DFT results

With DFT-r2SCAN, we obtain for Ru3Ga2B2 [Cmmm] a density of states within about 0.2 eV of the Fermi level of 0.407 states/eV per atom, a shear modulus (Hill average) of 60.95 GPa, a Young's modulus (Hill average) of 168.8 GPa, a Poisson's ratio (Hill average) of 0.385, a longitudinal speed of sound in a polycrystal of 5.781 km/s and a transverse speed of sound in a polycrystal of 2.501 km/s. With DFT-r2SCAN, we obtain for PtCoNi14 [Amm2] a density of states within about 0.4 eV of the Fermi level of 1.112 states/eV per atom, a spin polarisation near the Fermi level of -74.62 % and a largest spin moment on one atom of 2.039 μB. With DFT-HSE06, we obtain for Pd6RhW [P4/mmm] a density of states within about 0.4 eV of the Fermi level of 0.618 states/eV per atom. Calculations on Cu2MnGeS4 [I-42m] with PET-OMat-S (machine-learned potential) yield an elastic constant C44 of 38.51 GPa, a Poisson's ratio (Hill average) of 0.327, a longitudinal speed of sound in a polycrystal of 5.176 km/s, a transverse speed of sound in a polycrystal of 2.626 km/s and an elastic Debye temperature of 327.0 K. With DFT-PBEsol, we obtain for SnZnTa4C2 [P-6m2] a calculated band gap of 0.00 eV. With rVV10, we obtain for ordered Ba0.5Sr0.5Tl2Te2 [P2/m] a hole mass (harmonic mean over directions) of 0.323 m_e, a shear modulus (Hill average) of 13.12 GPa, a Young's modulus (Hill average) of 33.46 GPa and a Poisson's ratio (Hill average) of 0.275. Calculations on Hg5MgSe2Te4 [P3m1] with DFT-PBEsol yield a lowest optical phonon at the zone centre (negative if imaginary) of 14.28 cm⁻¹. With HSE06+D3, we obtain for CO2 [Pbcn] a mean electron mass of 0.71 m_e. With DFT-PBEsol, we obtain for NiAuAg3In [P-6m2] a volume of 16.5 Å³/atom. With DFT-HSE06, we obtain for Ga4Cd3PtSr2 [P-4m2] an energy of formation of -0.41 eV/atom. With DFT-r2SCAN, we obtain for Hf2Zr2Al3 [P6/mmm] (-1% biaxial strain in the (0001) plane) a density of states within about 0.2 eV of the Fermi level of 0.484 states/eV per atom, an energy relative to the unstrained cell of 3.223 meV/atom and a mean in-plane stress, positive in tension of -2.581 GPa. With DFT-PBEsol, we obtain for SnPdTi6 [P-3] a volume of 16.4 Å³/atom. With DFT-PBEsol, we obtain for orthorhombic perovskite TiBaO3 (remark: doubtful) a hole mass (harmonic mean over directions) of 1.196 m_e. Measurements on unstrained InSe (P63/mmc) find a band gap of 1.34 eV (single crystal, 17 K, optical absorption edge). With rev-vdW-DF2, we obtain for beta-InSe (-2% biaxial strain parallel to (0001)) a calculated smallest direct gap of 0.572 eV. With DFT-HSE06, we obtain for InAu2PdAg [P3m1] (at the lattice parameters of CoPdAu2In) a density of states within about 0.4 eV of the Fermi level of 0.276 states/eV per atom. With PET-MAD-S 1.6 (machine-learned potential), we obtain for Zn6HgSe7 [R3m] a bulk modulus of 58 GPa. Experiment gives unstrained ZnTe (P63mc) a volume of 27.59 Å³/atom (diffraction). Calculations on wurtzite ZnTe (uniaxially strained by +1% along [11-20]) with PET-OMAD-S+D3(BJ) (machine-learned potential) yield a volume of 27.1 Å³/atom. Calculations on AgCaTeCl [R-3m] with DFT (LDA) yield a hole mass (harmonic mean over directions) of 0.477 m_e. Calculations on RbHg2GaTe4 [I222] (on the lattice of RbHg2InTe4) with DFT-HSE06 (remark: doubtful) yield a hole mass (harmonic mean over directions) of 1.360 m_e. Calculations on NaLuTe2 [P3m1] (P3m1 order with 38% unlike pairs) with DFT-PBEsol yield a volume of 29.7 Å³/atom. Calculations on BaKP [F-43m] (biaxially strained by +2.4% in the (110) plane, cell otherwise fixed) with DFT-r2SCAN yield an energy relative to the unstrained cell of 7.072 meV/atom and a mean in-plane stress, positive in tension of 1.306 GPa. Calculations on Sc4InSeS2 [P2/m] with HSE12s yield a density of states within about 0.2 eV of the Fermi level of 0.409 states/eV per atom. With r2SCAN+D3(BJ), we obtain for Hf3SSe3Te2 [Cm] (+1.6% biaxial strain parallel to (100)) a calculated band gap of 0.31 eV. Calculations on Hf5Au3 [P4/mmm] (+1.5% shear strain between [110] and [001]) with DFT-r2SCAN yield a calculated band gap of 0.00 eV.